Simulation summary

Within DFT (PBEsol), Ti2IrAl3 (R-3m) is found to have a bulk modulus K of 157 GPa.
Within HSE06 hybrid DFT, BaSrAgAuO4 (P-1) is found to have a heat of formation of -1.42 eV per atom.
Experimentally, unstrained Ru (P63/mmc) has a volume of 13.55 Å³/atom (diffraction). hcp ruthenium metal (-3% uniaxial strain along [11-20]) was studied in HSE06 hybrid DFT, where its average volume per atom equals 13.0 Å^3/atom.
Within DFT-LDA, KRbLaYTe4 (P2/m) is found to have an average volume per atom of 35.4 Å^3/atom.
Within r2SCAN meta-GGA, BaLaAg2Sb2 (P-3m1) is found to have a ρ(300 K) of 122.8 uOhm cm.
In experiments on BaAs2 (Pc), the volume is 28.99 Å³/atom (diffraction). Within AM05, BaAs2 (P21/m) is found to have an average volume per atom of 28.6 Å^3/atom.
CaPdAuP2 (I-4m2) was studied in PET-OMat-S (machine-learned potential), where its average volume per atom equals 18.1 Å^3/atom.
Within DD-r2SCANH, Y2ScNa3O6 (C2/m) is found to have a theoretical Eg (direct) of 7.711 eV.
Measurements on RuAl2 (Fddd) find a density of 6.206 g/cm³ (X-ray). Within r2SCAN meta-GGA, RuAl2 (I4/mmm) is found to have a density ρ of 6.256 g/cm^3, an avg. NN distance rNN of 2.584 Å, a unit cell dimension a of 3.122 Å, a unit cell dimension c of 8.445 Å and a ⟨dNN⟩ (Al site, 12-fold coordination) of 2.742 Å.
Ti4C3O (Cmmm) was studied in DFT (PBEsol), where its average volume per atom equals 9.8 Å^3/atom.
Ti2Ru3Sn (P-3m1) was studied in DFT (PBEsol), where its heat of formation equals -0.65 eV per atom.
RbNaTeI6 (P312) was studied in PBEsol+D4, where its ε∞ (isotropic average) equals 4.671, its zero-frequency electronic refractive index (directional average) equals 2.161 and its birefringence Δn (ne − no) equals -0.050.